{"formula": "monoclinic ordered Cs0.6Rb0.4H", "sg": "C2/m", "xc": "r2SCAN+rVV10", "atomic volume [A^3/atom]": 29}
{"formula": "rhombohedral ScInO", "sg": "R-3m", "xc": "r2SCAN", "atomic volume [A^3/atom]": 18}
{"formula": "Ag5Au6Ga", "sg": "Cmmm", "xc": "r2SCAN", "atomic volume [A^3/atom]": 17}
{"formula": "monoclinic MnWO4", "sg": "C2/c", "xc": "r2SCAN+U", "atomic volume [A^3/atom]": 12, "experimental value": "MnWO4 (P2/c): volume = 11.50 Å³/atom (diffraction)"}
{"formula": "rhombohedral La4Zn3Al", "sg": "R-3m", "xc": "r2SCAN", "atomic volume [A^3/atom]": 27}
{"formula": "triclinic C14H22Cl4N4", "sg": "P-1", "xc": "r2SCAN+rVV10", "atomic volume [A^3/atom]": 10, "experimental value": "volume = 10.45 Å³/atom (295 K, diffraction)"}
{"formula": "hexagonal Eu3Rh4Al12", "sg": "P6_3/mmc", "xc": "r2SCAN", "atomic volume [A^3/atom]": 17, "experimental value": "volume = 17.26 Å³/atom (293 K, diffraction)"}
{"formula": "C13H13ClO5", "sg": "C2", "xc": "r2SCAN+rVV10", "atomic volume [A^3/atom]": 10}
{"formula": "monoclinic Mg2Ag3Au2", "sg": "C2/m", "xc": "r2SCAN", "atomic volume [A^3/atom]": 17}
{"formula": "rhombohedral Cr2RhC", "sg": "R-3m", "xc": "r2SCAN", "atomic volume [A^3/atom]": 11}
{"formula": "monoclinic Ba4Ta2O9", "sg": "C2/c", "xc": "r2SCAN", "atomic volume [A^3/atom]": 17, "experimental value": "Ba4Ta2O9 (P63/m): volume = 17.83 Å³/atom (diffraction)"}
{"formula": "trigonal ordered Ba0.5Sr0.5AuGa", "sg": "P-3m1", "xc": "r2SCAN", "atomic volume [A^3/atom]": 27}
{"formula": "orthorhombic Sr2Ge3", "sg": "Cmcm", "xc": "r2SCAN", "atomic volume [A^3/atom]": 27}
{"formula": "cubic K4AgPu3O12", "sg": "Im-3m", "xc": "r2SCAN", "atomic volume [A^3/atom]": 16}
{"formula": "triclinic HgGa2Te3S", "sg": "P1", "xc": "r2SCAN+rVV10", "atomic volume [A^3/atom]": 30}
{"formula": "Ba4As2Se", "sg": "Fd-3m", "xc": "r2SCAN+rVV10", "atomic volume [A^3/atom]": 45}